DFT results

Formula, Symmetry, Method, Result, measured
EuPdTe, P63/mmc, DFT-PBE, net spin moment 2.33 μB per atom, -
Rb2LiAlF6, P4/mmm, r²SCAN0, average volume per atom 13.6 Å³/atom, -
Tl2C2O4, P21/c, DFT-HSE06, computed energy gap 3.84 eV, -
Mn2NiPt, I4/mmm, DFT-PBE, average volume per atom 13.2 Å³/atom, -
ZnVSiO4, Cmcm, r²SCAN+U, average volume per atom 10.7 Å³/atom, -
LiCaLaF6, P3, DFT-r2SCAN, average volume per atom 12.4 Å³/atom, -
hexagonal Gd2O2S, P-3m1, DFT-PBE, shear modulus 59.3 GPa; Young's modulus E 151 GPa, -
WOsB4, Pmma, DFT-r2SCAN, formation energy from the elements -0.36 eV/atom, -
OsInGa2, P42nm, DFT-r2SCAN, formation energy from the elements -0.17 eV/atom, -
CsBa3GeCl3, Pm-3m, HSEsol, computed energy gap 0.00 eV, -
inverse spinel CuFe2O4, Imma, DFT-r2SCAN, net spin moment 0.14 μB per atom, "CuFe2O4 (spinel, Fd-3m): saturation moment per atom = 0.186 μB (0 K)"
Na2CdS2, P3221, r²SCAN+rVV10, formation energy from the elements -1.04 eV/atom, -
T2-MgAl2C2, -, DFT-r2SCAN, shear modulus 100.7 GPa; Young's modulus E 245 GPa, -
Ti9O, C2/m, DFT-PBE, density 4.64 g cm⁻³; signed distance to the hull of all other phases (positive above) 23 meV/atom; cohesive energy 5.62 eV/atom; density of states at the Fermi energy 0.88 per eV per atom, -
BaV3S6Cl2, P321, DFT-HSE06, computed smallest direct gap 0.73 eV, -
MnV2O5, C2/c, r²SCAN+U, computed smallest direct gap 0.75 eV, -
CoF4, Cmce, r²SCAN+U, average volume per atom 12.2 Å³/atom, -
V3RuP4, Cmce, DFT-PBE, average volume per atom 13.5 Å³/atom, -
Tl2Sn3Te10, I422, DFT-HSE06, computed smallest direct gap 0.56 eV, -
Mn2NiRh, P4/mmm, DFT-r2SCAN, net spin moment 2.27 μB per atom, -
MgZrPt2Sb2, P-4m2, DFT-HSE06, computed energy gap 0.44 eV, -
krausite (KFe(SO4)2·H2O), -, r²SCAN+rVV10, average volume per atom 11.6 Å³/atom, volume = 11.94 Å³/atom (diffraction)
CaOs2Si2, I4/mmm, DFT-r2SCAN, net spin moment 0.00 μB per atom, -
La2NiO3(OH)F, Ama2, r²SCAN+U, maximum local moment m_max 1.66 μB; net magnetization 0.00 T; E(lowest non-FM order) − E(FM) -76 meV per magnetic atom, -